DFT results

PtPd (P6$_{3}$/mmc, No. 194) | HISS | computed band gap 0.00 eV
M-YTaO$_{4}$ (C2/c, No. 15), [100] axis strained uniaxially by +3% | MS1 | computed band gap 4.58 eV [experiment: unstrained YTaO4 (C2/c): optical gap = 5.0 eV (single crystal, absorption edge from Tauc plots of polarized transmittance)]
Mg$_{5}$S$_{3}$Se$_{2}$ (Cm, No. 8), -2.4% (001) biaxial strain | DD-PBE0 | computed band gap 4.51 eV
MgZnO$_{2}$ (P4/mmm, No. 123), at a pressure of 10 GPa | HSE06 hybrid DFT | computed band gap 3.66 eV [experiment: MgZnO2 (alloy, P63mc): band gap = 4.5 eV (film)]